Simulation summary

HSE06 run on Mn3SrO4 in P-43m, No. 215 finished: theoretical bandgap energy = 2.19 eV
r²SCAN run on Y4AgGa3 in P63/mmc finished: theoretical bandgap energy = 0.00 eV
HSE06 run on HgAs2S4 in P2_1/c, No. 14 finished: theoretical bandgap energy = 2.84 eV
HSE06 run on Al12O17 in Cmcm, No. 63 finished: theoretical bandgap energy = 3.17 eV
HSE06 run on CdHgPt2 in P4/mmm, No. 123 finished: theoretical bandgap energy = 0.00 eV
r²SCAN run on TiHf4C5 in I4/m, No. 87 finished: theoretical bandgap energy = 0.00 eV
r²SCAN+U run on V3(PO4)2 in Cmce finished: theoretical bandgap energy = 3.03 eV
HSE06 run on alpha-cristobalite germanium dioxide finished: theoretical bandgap energy = 5.45 eV; vs experiment: GeO2 (rutile, P42/mnm): band gap 4.68 eV (10 K, optical absorption)